Computed values

Compound & Symmetry & Case & Method & Remark & Result & experiment \\
\hline
BiSb$_3$Se$_3$Te$_3$ & - & sheet, +2% in-plane uniaxial strain perpendicular to the shortest lattice vector & HSE06@PBE & - & calculated minimum direct band gap 1.364 eV & - \\
Ti$_3$C$_2$Ge & P6$_3$/mmc, No. 194 & -3% strain along [1$\bar{1}$00], no Poisson relaxation & r²SCAN & - & near-Fermi-level density of states (DOS, window half-width ≈ 0.4 eV) 0.295 states/eV per atom & - \\
scandium copper zirconium oxide (ScCuZr$_2$O$_6$) & I$\bar{4}$2m, No. 121 & - & SevenNet-l3i5 (machine-learned potential) & - & formation energy -2.60 eV atom⁻¹ & - \\
lead zirconium oxide (PbZrO$_3$) & Pnma, No. 62 & - & GGA-PBEsol & - & energy difference ΔE with respect to the Pbam phase 6.92 meV atom⁻¹ & - \\
magnesium cadmium zinc selenide (Mg$_2$CdZnSe$_4$) & Pm, No. 6 & - & PBE+D3+SOC & - & calculated minimum direct band gap 1.557 eV & - \\
Co3NiSi4 & R3 & at 1.5 GPa & GGA-PBE & - & near-Fermi-level density of states (DOS, window half-width ≈ 0.2 eV) 0.388 states/eV per atom & - \\
CdIn$_2$SiO$_6$ & P$\bar{6}$m2, No. 187 & - & SevenNet-l3i5 (machine-learned potential) & - & mean atomic volume 13.2 Å³ per atom & - \\
Hg2Sn2S3Te & Pmmm & - & PW91 & - & calculated band gap E$_g$ 0.00 eV & - \\
titanium iridium silicide (Ti$_3$IrSi$_4$) & Pm, No. 6 & - & GGA-PBE & - & near-Fermi-level density of states (DOS, window half-width ≈ 0.2 eV) 0.553 states/eV per atom & - \\
GaAlAsSb & R3m & +2% uniaxial strain along [0001], other dimensions held & GGA-PBEsol & - & average nearest-neighbor distance ⟨d$_{NN}$⟩ 2.527 Å; shortest Sb nearest-neighbour distance 2.606 Å; distance from Sb to its farthest first-shell neighbor 2.707 Å & - \\
Ga$_2$Al$_2$PAs$_3$ & Cm, No. 8 & -2% [100] uniaxial strain & MACE-MPA-0 (machine-learned potential) & - & mean atomic volume 22.6 Å³ per atom & - \\
Pb2Si3C2Ge3 & R3m & on the lattice of Sn2Si3C2Ge3 & GGA-PBE & - & average nearest-neighbor distance ⟨d$_{NN}$⟩ 2.172 Å; average distance from the Pb site to the atoms in its nearest-neighbour shell 2.492 Å & - \\
Co$_6$GeSi$_5$ & Pmm2, No. 25 & -1.5% [001] uniaxial strain & CHGNet 0.3.0 (machine-learned potential) & doubtful: it relaxed to a cell whose proportions differ from the given one's by over 8% & mean atomic volume 11.9 Å³ per atom & - \\
barium cadmium phosphide (BaCd$_2$P$_2$) & P$\bar{3}$m1, No. 164 & - & r²SCAN & - & calculated minimum direct band gap 1.219 eV & band gap 1.46 eV (powder, photoluminescence) \\
In$_2$AlP$_2$As & P3m1, No. 156 & - & GGA-PBE & - & directionally averaged hole effective mass (harmonic mean) 0.123 m₀ & - \\
HfZrS$_2$Se$_2$ & - & sheet & GGA-PBE & - & conduction band minimum below the vacuum level 5.26 eV & - \\